Calculated properties

Compound  Symmetry  System  Theory  Remark  Result  experiment
BeCd5S2Te4  P3m1  -  GGA-PBEsol  -  VRH shear modulus G 14.70 GPa; Young's modulus (Voigt–Reuss–Hill average) 39.98 GPa; C11 64.78 GPa; C12 35.98 GPa; C13 35.22 GPa  -
tetragonal Ca2AgCuS2F2  P-4m2  -  r²SCAN  doubtful  directional harmonic mean hole mass ⟨1/mh*⟩⁻¹ 1.042 mₑ  -
hexagonal Fe6InSi  P-6m2  -  PET-OMat-S (machine-learned potential)  -  cell volume per atom 12.6 Å³ per atom  -
tetragonal YPtPO  P4/nmm  -  GGA-PBEsol  -  cell volume per atom 15.7 Å³ per atom  -
hexagonal W2MoCrN4  P-6  -  r²SCAN  doubtful  DOS within ~0.4 eV of EF 0.436 states/eV per atom; near-EF spin polarization 33.71 %; largest on-site spin moment 1.908 μ_B; energy relative to the P-6m2 ordering -31.82 meV atom⁻¹  -
monoclinic MnVSe3  P21/m  -  HSE06  -  DOS within ~0.2 eV of EF 0.095 states/eV per atom; largest on-site spin moment 4.021 μ_B  -
MoPd3  R-3m  -  MACE-MPA-0 (machine-learned potential)  -  bulk modulus K 180 GPa  -
alpha-Li3N  -  +2% equibiaxial strain in (0001)  r²SCAN  -  ε∞ (isotropic average) 5.127; static refractive index n(0) averaged over directions 2.264  unstrained Li3N (P6/mmm): refractive index 2.12 (at 589 nm)
GdKSe2  R-3m  on the lattice of GdTlSe2  HSE06  -  calculated band gap 2.50 eV  -
tetragonal Mn4CoPtNi4  P4/m  -  CHGNet 0.3.0 (machine-learned potential)  not the ground state  cell volume per atom 12.2 Å³ per atom  -
dhcp Al  -  +0.75% equibiaxial strain in (0001)  PET-MAD-S 1.6 (machine-learned potential)  -  cell volume per atom 16.1 Å³ per atom  unstrained Al (Fm-3m): volume 16.41 Å³/atom (diffraction)
trigonal GeSi5  P-3m1  -2% uniaxial deformation along [0001]  GLLB-SC  -  electron effective mass m* 0.30 mₑ  -
triclinic In7N3Sb2As2  P1  -  SevenNet-l3i5 (machine-learned potential)  -  cell volume per atom 24.3 Å³ per atom  -
cubic Sr2RuAlO6  Fm-3m  -  BEEF-vdW  not the ground state  total magnetic moment per atom 0.30 μ_B/atom  -
trigonal Rb3Cl2Br  P-3m1  -  PBEsol+D3  doubtful  directional harmonic mean hole mass ⟨1/mh*⟩⁻¹ 2.352 mₑ  -
triclinic Mg2Zn3Se2O3  P1  -  MACE-MPA-0 (machine-learned potential)  without LO-TO splitting  top zone-centre optical mode 462 1/cm  -
rhombohedral PoSe2  R-3m  -  revM06  -  calculated minimum direct band gap 1.968 eV  -
monoclinic C14H20CuF12N2O2  P2/c  pressurized to 1.5 GPa  HSE06+D3  -  cell volume per atom 8.7 Å³ per atom  C14H20CuF12N2O2 (P2/c) at ambient pressure: volume 10.31 Å³/atom (295 K, diffraction)
akimotoite (MgSiO3)  R-3  -4.5% strain along [1-100], no Poisson relaxation  r²SCAN  -  directional harmonic mean hole mass ⟨1/mh*⟩⁻¹ 1.449 mₑ; strain energy per atom 28.85 meV atom⁻¹; uniaxial tensile stress (negative in compression) -23.69 GPa  -
trigonal Nb2Ru  P-3m1  -  r²SCAN  -  DOS within ~0.2 eV of EF 0.425 states/eV per atom  -
cubic Cs3InF6  Fm-3m  -  GGA-PBEsol  -  cell volume per atom 22.7 Å³ per atom  -
hexagonal La2ScFeO6  P-6m2  -  r²SCAN  -  electron effective mass m* 0.74 mₑ  -
hexagonal CrS  P63/mmc  -  PBEsol+DMFT  not the ground state  largest long-lived d-shell local moment in the paramagnetic state 3.869 μ_B; maximum instantaneous local moment of a d shell 4.015 μ_B  -
trigonal GaAl3PAs3  P3m1  -  M06  -  calculated minimum direct band gap 2.759 eV  -